Computed values

- Sc4PtAg3 in P4/mmm: PBEsol E_form -0.5 eV per atom
- Zr3Ti3Si2P in #189: HSE06 calculated bandgap 0.0 eV
- ceria (CeO2), (111)-plane biaxial strain: +0.5%: DD-r2SCANH calculated bandgap 3.3 eV [expt.: unstrained CeO2 (fluorite, Fm-3m): band gap 3.2 eV (single crystal, UV-visible absorption)]
- YTi3 in #63, using the ScTi3 cell parameters: r2SCAN dimensionless electron–phonon coupling λel-ph 0.430, electronic mean free path at room temperature 2.971 nm
- Ba2Au2Zn in #71: PET-OMat-S (machine-learned potential) E_form -0.6 eV per atom
- SrRuTeO6 in #149, pressure: 20 GPa: r2SCAN+D3(BJ) cell volume per atom 12 Å^3/atom
- Al3InS4Se2 in #8: vdW-DF3-opt1 cell volume per atom 25 Å^3/atom
- BaHfPb2O6 in #99: PBEsol (remark: doubtful) relative permittivity εr (electronic contribution, averaged over directions) 6.301, n∞ (orientational average) 2.510
- Cd4BeTe5 in #160: r2SCAN lowest q = 0 optical phonon frequency ν_opt (minus sign if imaginary) 21.79 cm-1, relative permittivity εr (electronic contribution, averaged over directions) 7.389, n∞ (orientational average) 2.718
- Sr2AuBiO6 in #12, (010)-plane biaxial strain: +0.8%: HSE06 calculated lowest direct bandgap 3.059 eV
- Zn2Sn2As3Sb in #5: r2SCAN lowest q = 0 optical phonon frequency ν_opt (minus sign if imaginary) 60.46 cm-1
- LaLu2Cu in #99: SevenNet-l3i5 (machine-learned potential) polycrystalline shear modulus in the Voigt-Reuss-Hill approximation 16.79 GPa, Hill-averaged Young's modulus 45.14 GPa, C11 75.08 GPa, C12 33.67 GPa, C13 37.74 GPa, C33 66.60 GPa
- dolomite CaMgC2O6: r2SCAN E_form -2.4 eV per atom [expt.: formation enthalpy -2326.3 kJ/mol (298.15 K)]
- ZrRu2Zn in #123: BEEF-vdW B0 173 GPa
- Pb3CdSe4 in #12, (010)-plane biaxial strain: -2.25%: r2SCAN maximum distance from Pb to its first-shell neighbors 3.138 Å, lattice strain Δd/d0 of the (010) planes 2.214 %
- WPt2 in #71, uniaxial ε_[100] = -2.25%, ε⊥ = 0: r2SCAN mean NN distance 2.707 Å, shortest W nearest-neighbour distance 2.709 Å, maximum distance from W to its first-shell neighbors 2.796 Å
- CoAuSn4 in #123: MACE-MPA-0 (machine-learned potential) C44 14.45 GPa, νH 0.370, isotropic aggregate VP 3.491 km s⁻¹, transverse wave speed cT in a polycrystalline solid 1.587 km s⁻¹, Debye temperature (elastic) 187.4 K
- ScGaAl2N4 in #65, uniaxially strained by -1.2% along [100]: HSE06 calculated lowest direct bandgap 3.620 eV
- Cd3Zn3S2Se4 in #156: PBEsol C13 41.16 GPa, C33 112.5 GPa, C44 17.37 GPa, νH 0.345, isotropic aggregate VP 4.070 km s⁻¹, transverse wave speed cT in a polycrystalline solid 1.979 km s⁻¹
- CsAg2Bi in #59, using the CsNa2Bi cell parameters: PBEsol density of states within about 0.4 eV of the Fermi energy 0.242 states/eV per atom, highest Gamma-point phonon wavenumber of the calculated cell 134.3 cm-1
- Hg3Al3S3IBr2 in #157: PBEsol hole effective mass mh* harmonically averaged over directions 0.180 mₑ, polycrystalline shear modulus in the Voigt-Reuss-Hill approximation 6.91 GPa, Hill-averaged Young's modulus 18.10 GPa, highest Gamma-point phonon wavenumber of the calculated cell 486.6 cm-1, νH 0.310
- Sr3Ca3As4P2 in #189: HSE06 electron effective mass 0.21 mₑ
- SnO2 in #154: r2SCAN highest Gamma-point phonon wavenumber of the calculated cell 795.5 cm-1
- TaCo3 in Fmmm: MGGAC calculated bandgap 0.0 eV